Computed values

rhombohedral AlScZn2Se5 (R3m, no. 160) by optB86b-vdW → net magnetic moment 0.00 μB/atom
orthorhombic AlCdSbSe (Pca2_1, no. 29), light: sun, lifetime: 1, gap: HSE06, bands: semilocal by AMSET (on r2SCAN's bands) → mobility of electrons in the cell 637.2 cm²/(V s), mobility of holes in the cell 98.4 cm²/(V s)
trigonal Mg3Si4B6F40 (P-3, no. 147), gap: G0W0, wavelength: 150, thickness: 500 by an independent-particle absorption spectrum (r2SCAN, shifted to G0W0's gap) → computed height of the onset of absorption above the band gap 0.33 eV, refractive index at 150 nm 1.30, birefringence at 150 nm 0.002
trigonal Mn2Zn3Cd3Lu2Tl3LiS13 (P3m1, no. 156) by r2SCAN → formation energy -1.14 eV/atom
NbC (P63/mmc), no spin by r2SCAN → computed band gap 0.00 eV; vs observed: NbC (Fm-3m): band gap 0 eV (a metal, no gap)
Fe4Co3Ni (Im-3m) by r2SCAN → computed band gap 0.00 eV
cubic AlBaNaTeO6(311) (F-43m, no. 216) by r2SCAN (remark: may be polar) → surface energy 1.06 J/m2
rhombohedral Sn3Zn3P4 (R3m, no. 160) by r2SCAN+rVV10 → volume 20.9 Å³/atom
trigonal Ga3Zn2Ge5 (P-3m1, no. 164) by r2SCAN → formation energy 0.05 eV/atom
tetragonal Pd3Ni2(103) (P4/nmm, no. 129) by PBEsol → surface energy 2.01 J/m2
cochromite (cobalt(II) chromite) by r2SCAN+U (remark: without LO-TO splitting) → highest zone-center phonon frequency 686 cm-1; vs observed: highest zone-centre phonon 692 cm⁻¹ (spinel, single crystal, 10 K, Raman scattering)
triclinic ThLaCaB3N6 (P-1, no. 2) by r2SCAN+rVV10 → volume 12.1 Å³/atom